DFT results

[PBE] H₃C–Si–Si–Cl surface dimer: strain and crowding energy = 0.08 eV per dimer, ionisation energy = 4.80 eV
[r²SCAN+rVV10] orthorhombic TlOBr (space group Pmmn): volume = 22.9 Å³ per atom
[r2SCAN] orthorhombic Na₇O₂Cl₃ (space group Immm): density = 2.23 g/cm³, energy above competing phases = 123 meV/atom, cohesive energy = 3.04 eV/atom
[r2SCAN] LiSr2IO6 (space group C2/m): density = 5.44 g/cm³, energy above competing phases = -43 meV/atom, cohesive energy = 4.38 eV/atom
[r2SCAN] orthorhombic LaThN₂ (102) (space group Pmmn): surface energy = 0.96 J/m²
[r²SCANh] maricite-type AgMgVO₄: volume = 11.9 Å³ per atom
[r2SCAN] orthorhombic ReAl₆ (space group Cmcm): theoretical band gap = 0.00 eV [lab value: band gap 0 eV (a metal, no gap)]
[r2SCAN] tetragonal LiBa₂LuSi₂ (space group P4̄m2): formation energy = -0.53 eV per atom
[the study of doping limits (r²SCAN+rVV10, against HSE06's band edges)] Ba4Sb2Te (space group I-42d): p-type doping limit above the valence-band top = 0.01 eV, n-type doping limit below the conduction-band bottom = 0.25 eV
[PBEsol] TiN(001) surface with an additional 1 Cl, 1 O and 1 Ti (configuration 498209): energy from the start = 1.03 eV
[PBEsol] SiO2: α-quartz with 1 Al, 1 N and 1 H added, and 2 O and 1 Si removed, in charge state +2, structure c3ee16: energy from the start = 0.11 eV
[PBEsol] alpha-zinc borate phosphate: formation energy = -1.96 eV per atom